{"compound": "zinc-blende boron monophosphide", "system": "uniaxial [110] strain of -1.5%", "experimental value": "unstrained BP (F-43m): volume = 11.68 Å³/atom (diffraction)", "method": "DFT-PBEsol", "atomic volume [Å³/atom]": 11.4}
{"compound": "ordered In₀.₅Al₀.₅N", "space_group": "P3m1, #156", "system": "-2.4% (10-10) biaxial strain", "method": "DFT-PBEsol", "atomic volume [Å³/atom]": 12.5}
{"compound": "TiAlN₂", "space_group": "I-42d, #122", "method": "PET-OMAD-S (machine-learned potential)", "atomic volume [Å³/atom]": 11.2}
{"compound": "Ga₂AlBN₄", "space_group": "P-42m, #111", "system": "+1.5% (001) biaxial strain", "method": "PET-OMat-S+D3(BJ) (machine-learned potential)", "atomic volume [Å³/atom]": 9.8}